DFT results

At the TPSS level, Au$_2$Rb$_2$SeS$_5$ (space group No. 5) (remark: doubtful: it includes the strain energy of another functional's geometry) shows a formation energy of -0.4 eV/atom.
At the PBEsol level, PbGe$_4$S$_2$Te$_3$ (space group No. 8) (remark: doubtful: the gap is so narrow that the bands may be inverted) shows a hole mass (harmonic mean over directions) of 0.097 m_e.
According to LDA, C$_8$H$_7$BrO$_2$ (space group No. 2) (external pressure of 4 GPa) has an electron effective mass of 5.51 m_e.
According to r2SCAN, InNbScC (space group No. 164) has a bulk modulus of 122 GPa.
At the OFR2 level, AlInS$_2$ (space group No. 140) shows a computed band gap of 0.0 eV.
According to HSE06, Ga$_2$AgPSe$_2$ (space group No. 119) has a computed smallest direct gap of 1.331 eV and a median energy of the optical transitions of 5.585 eV.
According to r2SCAN, Zn$_2$PbSeTe$_2$ (space group No. 156) has a lattice constant a of 4.244 Å, a lattice constant c of 12.02 Å, a density of 5.955 g/cm³ and a mean distance to the nearest neighbour of 2.665 Å.
According to optPBE-vdW, Fe3Zn (space group I4/mmm) has a magnetic moment of 1.8 μB/atom.
According to r2SCAN, α-NbO$_2$ ((001) biaxial strain, ε = -1%) (remark: without LO-TO splitting) has a highest zone-center phonon of 786 cm-1.
According to HSE06, CuS (space group No. 15) has a computed band gap of 0.0 eV.
At the PBEsol level, GaAl$_2$In$_3$N$_5$As (space group No. 8) (-1.5% axial strain in the [010] direction) shows a volume of 15 Å³/atom.
According to PET-OMAD-S (machine-learned potential), Cu$_3$PSe$_4$ (space group No. 31) has a shear modulus (Hill average) of 29.07 GPa, a Young's modulus (Hill average) of 77.08 GPa, a Poisson's ratio (Hill average) of 0.326, a longitudinal speed of sound in a polycrystal of 4.482 km/s, a transverse speed of sound in a polycrystal of 2.279 km/s and an elastic Debye temperature of 280.4 K.
At the SCAN level, YSc$_2$B$_2$N$_5$ (space group No. 160) (external pressure of 1.5 GPa) shows a computed band gap of 0.0 eV.
At the HISS level, Ti4MoGeSi2 (space group Imm2) (+1.2% biaxial strain in the (001) plane) shows a volume of 15 Å³/atom.
According to PBEsol, Mo$_3$Ta (space group No. 71) (+2% axial strain in the [001] direction) has a density of states within about 0.2 eV of the Fermi level of 0.478 states/eV per atom, a mean Fermi velocity of 7.432 10⁵ m/s, an energy relative to the unstrained cell of 5.571 meV/atom and a uniaxial stress, positive in tension of 5.635 GPa.
At the r2SCAN level, CdCa$_2$O$_2$I$_2$ (space group No. 12) shows a mean distance from the Cd site to its 2 nearest neighbours of 2.097 Å.
At the optB88-vdW level, Pt2SiSn (space group Fdd2) (on the lattice of Pt2GeSn) shows a density of states within about 0.4 eV of the Fermi level of 0.400 states/eV per atom.
According to EAM (force field), CuAgNi$_6$ (space group No. 12) has a bulk modulus of 129 GPa.
At the MACE-MPA-0 (machine-learned potential) level, Ti2TaNbCo2Al10 (space group I4/mmm) (remark: doubtful: this method may have relaxed the cell to another structure than the given one) shows a shear modulus (Hill average) of 55.14 GPa, a Young's modulus (Hill average) of 145.0 GPa, an elastic constant C11 of 262.9 GPa, an elastic constant C12 of 43.52 GPa, an elastic constant C13 of 87.02 GPa and an elastic constant C33 of 212.0 GPa.
At the MACE-MPA-0 (machine-learned potential) level, MnPd6Au2 (space group C2/m) shows a formation energy of -0.1 eV/atom.
At the AM05 level, YP (space group No. 225) shows a density of states within about 0.2 eV of the Fermi level of 0.115 states/eV per atom.
At the TM level, NiW$_3$ (space group No. 223) (remark: doubtful: it includes the strain energy of another functional's geometry) shows a formation energy of 0.2 eV/atom.
At the r2SCAN+D3(BJ) level, Mo$_2$NbSe$_4$Te$_2$ (space group No. 187) (remark: doubtful) shows a density of states within about 0.2 eV of the Fermi level of 0.252 states/eV per atom.
According to HSE12, SnNa$_4$P$_2$ (space group No. 166) has a computed band gap of 0.0 eV.
According to r2SCAN, CuO (space group P42/mmc) (+1.5% biaxial strain in the (110) plane) has a strain normal to the (110) plane of -2.785 %.
According to EAM (force field), FePd3Ni12 (space group P4/mmm) (remark: without LO-TO splitting) has a highest zone-center phonon of 294 cm-1.
At the HSE06 level, Bi$_4$Cu$_2$Ag (space group No. 166) (external pressure of 6 GPa) shows a volume of 23 Å³/atom.
Experimentally, Ta2O5 (Amm2) has a band gap of 4.0 eV (powder, diffuse reflectance). At the GW (G0W0 from HSE06) level, Ta$_2$O$_5$ (space group No. 12) shows a computed smallest direct gap of 5.770 eV.
According to PET-OMAD-S (machine-learned potential), Ge$_3$Si$_3$N$_8$ (space group No. 174) has a bulk modulus of 204 GPa.
At the SevenNet-l3i5 (machine-learned potential) level, AlYCO (space group No. 186) shows a lowest optical phonon at the zone centre (negative if imaginary) of 96.54 cm⁻¹.
According to WC, Ru$_3$Ge (space group No. 225) has a magnetic moment of 0.4 μB/atom.
According to MS1, InGa6As5Bi2 (space group Imm2) has a density of states within about 0.4 eV of the Fermi level of 0.080 states/eV per atom.